DFT results

Mg17 Rb2 Te18 in P-4m2, #115 | r²SCAN+rVV10 | atomic volume 33.9 Å^3/atom
Hf18 O48 Sb1 Sn5 in P2, #3 | r2SCAN | atomic volume 12.2 Å^3/atom
Hf1 N5 Ti4 in P63/mmc, #194 | r2SCAN | atomic volume 9.9 Å^3/atom
Nb3 O8 Tl1 in P21/m, #11 | r2SCAN | atomic volume 16.0 Å^3/atom
Cu1 Mo6 Te8 in P-1, #2 | r2SCAN | atomic volume 24.7 Å^3/atom
In1 Sc1 Se3 in Cmc21, #36 | rev-vdW-DF2 | atomic volume 25.6 Å^3/atom
O3 Pb1 Rb2 in Pnma, #62 | r2SCAN | atomic volume 20.4 Å^3/atom; vs experimental value: volume = 20.16 Å³/atom (diffraction)
magnesium dibromide in P42/nmc, #137 | r²SCAN+rVV10 | atomic volume 30.9 Å^3/atom